Formula, Space group, Case, measured, Theory, V/N [A^3/atom]
AlBiO3, #12, (001)-plane biaxial strain: -1%, -, MS1, 12.2
SrGa2O4, #227, -, SrGa2O4 (P21/c): volume 14.42 Å³/atom (diffraction), r²SCAN, 12.6